Calculated properties

formula  space group  case  method  remark  calculated smallest valence-to-conduction band gap at the same k-point [eV]  experiment
TaNbO$_{5}$  P2/m, monoclinic  +1.2% biaxial strain in the (001) plane  optB88-vdW  -  2.563  -
cubic perovskite STO  -  -1.5% biaxial strain in the (001) plane  hybrid DFT (HSE06)  -  3.579  unstrained SrTiO3 (cubic perovskite, Pm-3m): smallest direct gap = 3.75 eV (Γ-Γ)
Ba$_{2}$SrHf$_{3}$O$_{9}$  P4/mmm, tetragonal  -  hybrid DFT (HSE06)  -  5.411  -
ordered Si$_{0.5}$Ge$_{0.5}$  Pmma, orthorhombic  -  GW (G0W0 from PBE)  -  1.043  -
PZO (PbZrO$_{3}$)  Pnma, orthorhombic  +2% uniaxial strain along [010]  DFT (PBEsol)  -  2.706  -
Sn$_{3}$S$_{5}$Se  Cm, monoclinic  -  HSE06@PBE  doubtful: the k-points may have missed a band edge, or a crossing of bands  1.797  -
Ba2Hf2O5S  Pmmm  at 12 GPa  GLLB-SC  -  4.169  -
GeO2  C2221  -  DFT (PBEsol)  -  3.451  GeO2 (rutile, P42/mnm): band gap = 4.68 eV
strontium hafnate (SrHfO$_{3}$)  Imma, orthorhombic  +3% biaxial strain in the (001) plane, other dimensions held  DFT (PBE)  -  3.947  SrHfO3 (Pnma): band gap = 6.1 eV (film, spectroscopic ellipsometry)
hexagonal yttrium orthoaluminate  P6$_{3}$/mmc, hexagonal  +3% biaxial strain in the (11-20) plane  PBE0@PBE  -  6.075  -
cubic perovskite cesium germanium tribromide  -  -  DFT (r2SCAN)  -  0.687  -
cubic cesium lead tribromide  Pm-3m, cubic  -  DFT (PBE)  -  1.757  -
ordered In$_{0.5}$Al$_{0.5}$Sb  R3m, rhombohedral  -  HSE06@PBE  -  0.775  -
In2ScAlN4  Cm  +2% uniaxial strain along [100]  DFT (PBE)  -  1.267  -
Mg2ZnO3  P-3m1  -1.5% uniaxial strain along [0001]  GW (G0W0 from PBE)  -  5.267  -
MgZnPF  P-6m2, hexagonal  -  hybrid DFT (HSE06)  -  1.078  -
BAlP2  P3m1  -  revPBE+D3  -  1.271  -
BaCaTi2O6  P4/mmm  -  DFT (PBEsol)  -  2.135  -
ordered Hg$_{0.5}$Zn$_{0.5}$S$_{0.5}$Te$_{0.5}$  P-4m2, tetragonal  -  hybrid DFT (HSE06)  -  0.647  -
ordered Hf$_{0.25}$Ti$_{0.75}$O$_{2}$  Cm, monoclinic  -  hybrid DFT (HSE06)  -  4.642  -
HfSSe  P3m1, trigonal  -0.5% biaxial strain in the (0001) plane  DFT-LDA  -  1.419  -
PbFCl-type lanthanum oxychloride  -  -  PBE0@PBE  -  7.127  -
ordered Sn$_{0.25}$Ge$_{0.75}$S$_{0.5}$Se$_{0.5}$  Pm, monoclinic  +2.4% biaxial strain in the (001) plane  PBE0@PBE  -  2.148  -
Pb$_{4}$SnSe$_{5}$  I4/mmm, tetragonal  +3% biaxial strain in the (001) plane  DFT (PBEsol)  doubtful: the gap is so narrow that the bands may be crossed or inverted  0.046  -
Bi$_{3}$SbSe$_{3}$Te$_{3}$  Cm, monoclinic  +3% biaxial strain in the (001) plane  HSE06@PBE  -  0.938  -
ordered Cd$_{0.25}$Zn$_{0.75}$O  Cm, monoclinic  -  DFT (PBEsol)  -  0.271  Cd0.25Zn0.75O (alloy, P63mc): band gap = 2.46 eV (film, near-band-edge luminescence)
Ba$_{4}$InNbO$_{8}$  C2/m, monoclinic  -  HSE06@PBE  -  4.791  -
Sb2SSeTe  No. 160  (0001) plane strained biaxially by +0.75%  PBE0@PBE  -  1.040  -
Ge$_{2}$NCl  -  free-standing 2D crystal, +2% biaxial strain in its plane  HSE06@PBE  -  1.855  -
Pb$_{6}$SeTe$_{5}$  P-3m1, trigonal  -  LAK  -  1.168  -
MoSTe  R3m, rhombohedral  -2.4% biaxial strain in the (0001) plane, other dimensions held  GW (G0W0 from PBE)  -  1.600  -
ScAl$_{2}$N$_{3}$  P3m1, trigonal  -1% biaxial strain in the (0001) plane  AM05  -  3.033  -